DFT results

[r2SCAN+D3(BJ)] ordered Zr0.5Ti0.5Se2 (P2/m, No. 10), uniaxially strained by -1% along [010]: a-axis lattice constant = 6.101 Å, b-axis length = 3.633 Å, c = 6.372 Å, D_calc = 5.349 g/cm3, mean NN distance = 2.586 Å, shortest Se–neighbor distance in the first coordination shell = 2.568 Å
[PBEsol] Mg2STe (Pmc21): a-axis lattice constant = 4.304 Å, b-axis length = 7.399 Å, c = 6.884 Å, D_calc = 3.155 g/cm3, mean NN distance = 2.535 Å
[HSE06] stannite-type Cu2ZnSiTe4, biaxially strained by +0.8% in the (001) plane: a-axis lattice constant = 6.041 Å, c = 11.87 Å, D_calc = 5.604 g/cm3, mean NN distance = 2.574 Å, shortest Zn–neighbor distance in the first coordination shell = 2.699 Å, maximum first-shell Zn–neighbour separation r_max = 2.699 Å; vs experimental value: unstrained Cu2ZnSiTe4 (stannite, I-42m): density 5.77 g/cm³ (300 K, X-ray); unstrained Cu2ZnSiTe4 (tetragonal, I-42m): a = 5.961, c = 11.789 Å
[r2SCAN] BaCrF6 (R-3m, No. 166), spin-restricted: a-axis lattice constant = 7.343 Å, c = 7.082 Å, D_calc = 4.569 g/cm3, mean NN distance = 1.947 Å; vs experimental value: BaCrF6 (R-3m): a = 7.328, c = 7.137 Å
[PBEsol] MgVN2 (R-3m), spins ferromagnetic: a-axis lattice constant = 2.888 Å, c = 14.97 Å, D_calc = 4.757 g/cm3, mean NN distance = 2.055 Å
[HSE06] Ag4SnSiS2Te4 (Cm), +1.2% uniaxial strain along [010]: a-axis lattice constant = 7.427 Å, b-axis length = 13.54 Å, c = 6.877 Å, D_calc = 5.540 g/cm3, mean NN distance = 2.497 Å, shortest Si–neighbor distance in the first coordination shell = 2.185 Å
[r2SCAN] Rh3IrAl4 (P4/mmm, No. 123), biaxially strained by -2% in the (110) plane: a-axis lattice constant = 2.972 Å, c = 11.70 Å, D_calc = 9.786 g/cm3, mean NN distance = 2.527 Å, shortest Al–neighbor distance in the first coordination shell = 2.523 Å, maximum first-shell Al–neighbour separation r_max = 2.604 Å
[PBE] MnFeNiB (I-4, No. 82): a-axis lattice constant = 8.485 Å, c = 4.161 Å